Within r²SCAN, potassium metaplumbate (Cmc21) is found to have a G-modulus of 19.1 GPa, a modulus of elasticity of 50.2 GPa, a Poisson's ratio (μ) of 0.31, a ρ_calc of 4.98 g/cc, an incompressibility K of 43.5 GPa and a universal anisotropy index (5G_V/GR + KV/KR − 6) of 1.5. Within r²SCAN, Tm6ReO12 (R-3) is found to have a G-modulus of 56.2 GPa, a modulus of elasticity of 152 GPa, a Poisson's ratio (μ) of 0.35, a ρ_calc of 9.52 g/cc, an incompressibility K of 168 GPa and a universal anisotropy index (5G_V/GR + KV/KR − 6) of 2.2. Hf3InC2 (P63/mmc) was studied in r²SCAN, where its G-modulus equals 119 GPa, its modulus of elasticity equals 286 GPa, its Poisson's ratio (μ) equals 0.20, its ρ_calc equals 11.7 g/cc, its incompressibility K equals 159 GPa and its universal anisotropy index (5G_V/GR + KV/KR − 6) equals 0.09. TaMn2Pt9 (P4/mmm) was studied in r²SCAN, where its G-modulus equals 97.3 GPa, its modulus of elasticity equals 257 GPa, its Poisson's ratio (μ) equals 0.32, its ρ_calc equals 18.6 g/cc, its incompressibility K equals 242 GPa and its universal anisotropy index (5G_V/GR + KV/KR − 6) equals 0.36. Within r²SCAN, Cs5Hg19 (I4/m) is found to have a G-modulus of 5.0 GPa, a modulus of elasticity of 13.7 GPa, a Poisson's ratio (μ) of 0.36, a ρ_calc of 9.26 g/cc, an incompressibility K of 16.6 GPa and a universal anisotropy index (5G_V/GR + KV/KR − 6) of 0.23. In the lab, BiSb2 (R-3m) shows a density of 7.864 g/cm³ (282.85 K, specific gravity of Bi-Sb alloy). Within r2SCAN+rVV10, BiSb2 (Cm) is found to have a G-modulus of 22.2 GPa, a modulus of elasticity of 55.7 GPa, a Poisson's ratio (μ) of 0.25, a ρ_calc of 7.73 g/cc, an incompressibility K of 33.7 GPa and a universal anisotropy index (5G_V/GR + KV/KR − 6) of 2.8. Within r2SCAN+rVV10, C10H8F3NO (P-1) is found to have a G-modulus of 4.9 GPa, a modulus of elasticity of 12.9 GPa, a Poisson's ratio (μ) of 0.32, a ρ_calc of 1.67 g/cc, an incompressibility K of 11.2 GPa and a universal anisotropy index (5G_V/GR + KV/KR − 6) of 6.0. Within r2SCAN+rVV10, Sc4Bi2SbSe (P2/m) is found to have a G-modulus of 43.3 GPa, a modulus of elasticity of 108 GPa, a Poisson's ratio (μ) of 0.25, a ρ_calc of 6.72 g/cc, an incompressibility K of 71.9 GPa and a universal anisotropy index (5G_V/GR + KV/KR − 6) of 0.85. Within r2SCAN+rVV10, La2AlTe (Cmcm) is found to have a G-modulus of 29.8 GPa, a modulus of elasticity of 75.7 GPa, a Poisson's ratio (μ) of 0.27, a ρ_calc of 5.60 g/cc, an incompressibility K of 54.7 GPa and a universal anisotropy index (5G_V/GR + KV/KR − 6) of 1.4. MgRhCuZn (Pmmm) was studied in r²SCAN, where its G-modulus equals 60.0 GPa, its modulus of elasticity equals 156 GPa, its Poisson's ratio (μ) equals 0.30, its ρ_calc equals 7.77 g/cc, its incompressibility K equals 132 GPa and its universal anisotropy index (5G_V/GR + KV/KR − 6) equals 1.6. Within r2SCAN+U, BiMg2CrO6 (Cmcm) is found to have a G-modulus of 34.6 GPa, a modulus of elasticity of 91.6 GPa, a Poisson's ratio (μ) of 0.32, a ρ_calc of 5.10 g/cc, an incompressibility K of 83.9 GPa and a universal anisotropy index (5G_V/GR + KV/KR − 6) of 1.8. Ba2CuO2F2 (I4/mmm) was studied in r²SCAN, where its G-modulus equals 39.8 GPa, its modulus of elasticity equals 104 GPa, its Poisson's ratio (μ) equals 0.30, its ρ_calc equals 6.06 g/cc, its incompressibility K equals 87.4 GPa and its universal anisotropy index (5G_V/GR + KV/KR − 6) equals 0.69. HfMnIn5 (P4/mmm) was studied in r²SCAN, where its G-modulus equals 22.7 GPa, its modulus of elasticity equals 61.1 GPa, its Poisson's ratio (μ) equals 0.35, its ρ_calc equals 8.64 g/cc, its incompressibility K equals 62.9 GPa and its universal anisotropy index (5G_V/GR + KV/KR − 6) equals 2.0. Ni2PdF6 (P-31m) was studied in r2SCAN+U, where its G-modulus equals 37.2 GPa, its modulus of elasticity equals 99.8 GPa, its Poisson's ratio (μ) equals 0.34, its ρ_calc equals 5.21 g/cc, its incompressibility K equals 102 GPa and its universal anisotropy index (5G_V/GR + KV/KR − 6) equals 0.94. Measurements on LaAs (Fm-3m) find a bulk modulus of 92 GPa. Within r2SCAN+rVV10, rock-salt lanthanum monoarsenide (Fm-3m) is found to have a G-modulus of 45.0 GPa, a modulus of elasticity of 112 GPa, a Poisson's ratio (μ) of 0.24, a ρ_calc of 6.03 g/cc, an incompressibility K of 72.1 GPa and a universal anisotropy index (5G_V/GR + KV/KR − 6) of 0.75. Ba7Ir6O19 (C2/m) was studied in r²SCAN, where its G-modulus equals 47.6 GPa, its modulus of elasticity equals 125 GPa, its Poisson's ratio (μ) equals 0.31, its ρ_calc equals 8.65 g/cc, its incompressibility K equals 110 GPa and its universal anisotropy index (5G_V/GR + KV/KR − 6) equals 0.32. Within r²SCAN, Y3Mg3RhIr2 (P-62m) is found to have a G-modulus of 38.6 GPa, a modulus of elasticity of 102 GPa, a Poisson's ratio (μ) of 0.32, a ρ_calc of 7.46 g/cc, an incompressibility K of 95.7 GPa and a universal anisotropy index (5G_V/GR + KV/KR − 6) of 0.39. Ba5Ga (P4/mmm) was studied in r²SCAN, where its G-modulus equals 7.6 GPa, its modulus of elasticity equals 18.8 GPa, its Poisson's ratio (μ) equals 0.23, its ρ_calc equals 3.79 g/cc, its incompressibility K equals 11.7 GPa and its universal anisotropy index (5G_V/GR + KV/KR − 6) equals 0.17. V2GaAl2 (C2/c) was studied in r²SCAN, where its G-modulus equals 56.5 GPa, its modulus of elasticity equals 145 GPa, its Poisson's ratio (μ) equals 0.28, its ρ_calc equals 5.10 g/cc, its incompressibility K equals 109 GPa and its universal anisotropy index (5G_V/GR + KV/KR − 6) equals 0.92. Hf6NS (R-3) was studied in r²SCAN, where its G-modulus equals 70.5 GPa, its modulus of elasticity equals 181 GPa, its Poisson's ratio (μ) equals 0.28, its ρ_calc equals 12.2 g/cc, its incompressibility K equals 138 GPa and its universal anisotropy index (5G_V/GR + KV/KR − 6) equals 0.54. In the lab, MnNi4 (alloy, Fm-3m) shows a Young's modulus of 191 GPa (nanoindentation). Within r²SCAN, MnNi4 (I4/m) is found to have a G-modulus of 90.3 GPa, a modulus of elasticity of 234 GPa, a Poisson's ratio (μ) of 0.29, a ρ_calc of 8.66 g/cc, an incompressibility K of 188 GPa and a universal anisotropy index (5G_V/GR + KV/KR − 6) of 1.1. Within r2SCAN+rVV10, Cs3Zr2I9 (P63/mmc) is found to have a G-modulus of 6.9 GPa, a modulus of elasticity of 17.8 GPa, a Poisson's ratio (μ) of 0.29, a ρ_calc of 4.84 g/cc, an incompressibility K of 14.1 GPa and a universal anisotropy index (5G_V/GR + KV/KR − 6) of 0.56. When Zn2VO4 (Fd-3m) is measured, the density is 5200 kg/m³, or 5.2 g/cm³. Within r2SCAN+U, Zn2VO4 (C2/m) is found to have a G-modulus of 49.4 GPa, a modulus of elasticity of 122 GPa, a Poisson's ratio (μ) of 0.24, a ρ_calc of 5.58 g/cc, an incompressibility K of 32.5 GPa and a universal anisotropy index (5G_V/GR + KV/KR − 6) of 6.8. Within r²SCAN, AgRhGeS4 (Imma) is found to have a G-modulus of 39.6 GPa, a modulus of elasticity of 104 GPa, a Poisson's ratio (μ) of 0.32, a ρ_calc of 5.19 g/cc, an incompressibility K of 95.7 GPa and a universal anisotropy index (5G_V/GR + KV/KR − 6) of 0.48.